Simulation summary

Q: What does rVV10 give for B2NAs [P-4m2] (uniaxially strained by -1% along [001]) (remark: doubtful: the gap is so narrow that the bands may be crossed or inverted)?
A: The calculated smallest direct gap is 0.096 eV.

Task: estimate the GGA-PBE result for a nanosheet of Ga3Se2S (remark: doubtful).
Answer: hole mass (harmonic mean over directions) 8.880 m_e

Task: estimate the GGA-PBEsol result for Hf2ZrTiO8 [I-4] ((100)-plane biaxial strain: +1.2%).
Answer: volume 11.0 Å³/atom

Q: What does r²SCAN give for ZrGeO4 [I-4m2] ((110)-plane biaxial strain: +1.5%)?
A: The energy relative to the unstrained cell is 3.653 meV/atom and the mean in-plane stress, positive in tension is 3.416 GPa.

Q: What does LAK give for TiTaRu2 [P4/mmm] (remark: doubtful: it includes the strain energy of another functional's geometry)?
A: The energy of formation is -0.62 eV/atom.

Q: What does DFT-LDA give for PdO2 [P42/mnm]?
A: The density of states within about 0.2 eV of the Fermi level is 0.772 states/eV per atom.

Task: estimate the GGA-PBEsol result for AlBN2 [P3m1] (pressure: 8 GPa).
Answer: lowest optical phonon at the zone centre (negative if imaginary) 300.2 cm⁻¹ and mean electronic relative permittivity 4.903

Q: What does GGA-PBEsol give for Zr2Si3C3Sn2 [P3m1] (pressure: 6 GPa)?
A: The volume is 15.5 Å³/atom.

Task: estimate the WC result for ZnY [Pm-3m] (in the MgY lattice).
Answer: density of states within about 0.2 eV of the Fermi level 1.126 states/eV per atom and mean Fermi velocity 3.316 10⁵ m/s

Q: What does GGA-PBE give for Hf2Ti2VSi3 [Pm] (+1.5% (010) biaxial strain, out-of-plane dimension fixed)?
A: The net moment is 0.08 μB/atom.

Q: What does GGA-PBE give for Cs2SnI6 [Fm-3m]?
A: The volume is 48.5 Å³/atom.
Experimentally, it has a volume of 43.67 Å³/atom (293 K, diffraction).

Task: estimate the r2SCAN+rVV10 result for Ti2CN [Cmmm] (applied [001]–[100] shear of +3.6%).
Answer: density of states within about 0.4 eV of the Fermi level 0.305 states/eV per atom

Q: What does PET-OMat-S (machine-learned potential) give for V3Pb [P63/mmc] (remark: without LO-TO splitting)?
A: The top optical phonon is 264 cm-1.

Q: What does GW (G0W0@PBE) give for zinc-blende ZnSe [F-43m] (uniaxially strained by -1% along [111])?
A: The calculated band gap is 2.34 eV.
As measured, ZnSe (F-43m) has a band gap of 2.7 eV (p-type).

Q: What does GGA-PBEsol give for Ni3Al4 [C2/m] (uniaxially strained by +0.5% along [010])?
A: The density of states within about 0.2 eV of the Fermi level is 0.498 states/eV per atom.

Task: estimate the SevenNet-l3i5 (machine-learned potential) result for SrPbZrHfO6 [Pm].
Answer: volume 14.7 Å³/atom

Q: What does GGA-PBE give for In6Al2N7Sb [Cm]?
A: The mean distance from the Sb site to its 4 nearest neighbours is 2.721 Å.

Task: estimate the GGA-PBEsol result for Sr2ScTaO6 [C2/c] ((001)-plane biaxial strain: +1%) (remark: without LO-TO splitting).
Answer: top optical phonon 816 cm-1

Task: estimate the GGA-PBE result for ScGaAl2O6 [R3] ((0001)-plane biaxial strain: +4.5%).
Answer: volume 10.5 Å³/atom

Q: What does EAM (force field) give for AgAl [R-3m] (+2.4% biaxial strain in the (0001) plane) (remark: doubtful: it relaxed to a cell whose proportions differ from the given one's by over 8%)?
A: The volume is 17.1 Å³/atom.

Task: estimate the GGA-PBE result for HfSnS4 [Cmmm] ((001)-plane biaxial strain: -1.6%).
Answer: density of states within about 0.2 eV of the Fermi level 0.121 states/eV per atom, energy relative to the unstrained cell 4.405 meV/atom and mean in-plane stress, positive in tension -1.849 GPa

Task: estimate the Stillinger-Weber (force field) result for CdHg4S4Te [R3m].
Answer: bulk modulus 61 GPa

Q: What does optB88-vdW give for TiGe2 [I4/mmm]?
A: The energy of formation is -0.14 eV/atom.

Task: estimate the PBE+D3(BJ) result for MoReS4 [P-6m2] (pressure: 2 GPa).
Answer: lattice constant a 3.115 Å, lattice constant c 11.73 Å, density 6.911 g/cm³, mean distance to the nearest neighbour 2.393 Å, shortest distance from Mo to its first shell of neighbours 2.391 Å and longest distance from Mo to its first shell of neighbours 2.391 Å